Computed values

* W2Pt (space group I4/mcm), on the lattice of W2Co: r²SCAN calculated energy gap 0.00 eV
* trigonal GaAlSeS (space group P3m1, trigonal), under biaxial strain of -3% in the (0001) plane: HSE06+D3(BJ) calculated energy gap 2.14 eV
* monoclinic Al4GeO8 (space group C2/m, monoclinic): HSE calculated energy gap 5.95 eV
* monoclinic ZrGe2O6 (space group Cm, monoclinic): HSE calculated energy gap 5.61 eV
* orthorhombic gallium tantalate (GaTaO4) (space group Pnc2, orthorhombic): HISS calculated energy gap 5.96 eV [experiment: GaTaO4 (P2/c): band gap = 4.61 eV (powder, diffuse reflectance)]
* tetragonal magnesium copper lead telluride MgCu2PbTe4 (space group I-42m, tetragonal): HSE (remark: doubtful) calculated energy gap 0.21 eV
* RbCd2BO3Br2 (space group R32): HSE calculated energy gap 4.11 eV
* triclinic Be2Br3I (space group P1, triclinic): HSE06+D3 calculated energy gap 6.12 eV
* tetragonal RuRh3Sn8 intermetallic (space group P422, tetragonal): r²SCAN calculated energy gap 0.00 eV
* orthorhombic Pt6ZnGa intermetallic (space group Cmmm, orthorhombic): DFT-LDA calculated energy gap 0.00 eV
* tetragonal SnGe3Si6 (space group I-4m2, tetragonal), -3% [110] uniaxial strain: optB88-vdW (remark: doubtful: the gap is so narrow that the bands may be crossed or inverted) calculated energy gap 0.13 eV
* monoclinic BaLi2SiTe3Se (space group Cm, monoclinic): rev-vdW-DF2 calculated energy gap 0.87 eV
* gamma-indium monoselenide (space group R3m, rhombohedral), under 3 GPa pressure: rev-vdW-DF2 calculated energy gap 0.31 eV [experiment: InSe (γ, R3m) at ambient pressure: band gap = 1.29 eV]
* tetragonal Pt4GeSi (space group P4/mmm, tetragonal): r²SCAN calculated energy gap 0.00 eV
* MgCd2HgS4 (space group I-42m): HSE calculated energy gap 2.20 eV
* Zr3S2Se4 (space group R3): B1WC calculated energy gap 1.34 eV